Computed values

cubic perovskite lead metastannate
functional: PBE+U
calculated min. direct gap: 2.007 eV
experiment: PbSnO3 (Fd-3m): band gap 2.8 eV (powder, UV-vis diffuse reflectance)

tetragonal PbTiO3 [P4mm], on the lattice of BaTiO3
functional: GW (G₀W₀@PBE)
calculated min. direct gap: 3.827 eV